Formula, Space group, System, Method, Remark, Result, experiment
Zn5HgSSe5, R3, -, HSE06, -, theoretical smallest direct gap 1.908 eV, -
Y2InGaAl3Sb7, Cm, -, GW (G0W0@r2SCAN), doubtful, theoretical smallest direct gap 0.530 eV, -
RbLiTiF6, P312, -, PBEsol, -, theoretical smallest direct gap 5.051 eV, -
ordered KInS1.5Te0.5, C2, -, M06, -, theoretical smallest direct gap 3.241 eV, -
P4S9 (tetraphosphorus nonasulfide), P21/c, "+2% uniaxial strain along [100], other dimensions held", HSE06+D3(BJ), -, theoretical smallest direct gap 3.561 eV, -
SrMg2PbTe4, P2/m, -, HSE12s, -, theoretical smallest direct gap 1.835 eV, -
Se, C2/c, +1% biaxial strain in the (001) plane, LC-ωPBE, -, theoretical smallest direct gap 6.781 eV, unstrained Se (P3221): smallest direct gap 1.95 eV (at an unstated temperature)
InSbS3, P3m1, -, N12-SX, -, theoretical smallest direct gap 1.480 eV, -
PbCd2SSe2, Cm, -, DD-RSH-CAM, -, theoretical smallest direct gap 2.905 eV, -
GaB3N2P2, -, "two-dimensional crystal, +1% uniaxial strain in its plane, at right angles to a shortest lattice vector", HSE06, -, "theoretical smallest direct gap 3.102 eV; energy relative to the unstrained cell 1.322 meV/atom; uniaxial stress, positive in tension 2.158 N/m", -
GaS, Pnnm, started as Pnnm, HSE12, -, theoretical smallest direct gap 3.536 eV, GaS (P63/mmc): smallest direct gap 2.92 eV (modulated reflectance at room temperature)
ordered AlAs0.75Sb0.25, R3m, +2% uniaxial strain along [0001], HSE06, -, "theoretical smallest direct gap 1.363 eV; hole mass (harmonic mean over directions) 0.267 m_e; energy relative to the unstrained cell 3.802 meV/atom; uniaxial stress, positive in tension 2.522 GPa", -
Cs2UO4 (cesium uranate), I4/mmm, +1.5% biaxial strain in the (001) plane, optB88-vdW, -, theoretical smallest direct gap 1.770 eV, -
Sc5In2N7, C2/m, C2/m order with 33% unlike pairs, vdW-DF-cx, -, theoretical smallest direct gap 0.966 eV, -
Bi3SbSeTe5, R3m, +2% biaxial strain in the (0001) plane, rev-vdW-DF2, doubtful: the gap is so narrow that the bands may be crossed or inverted, theoretical smallest direct gap 0.137 eV, -
TlSe-type indium monotelluride, -, -, HSE06, -, theoretical smallest direct gap 0.353 eV, "band gap 0.4 eV (tetragonal TlSe-type, 77 K, scanning tunnelling spectroscopy)"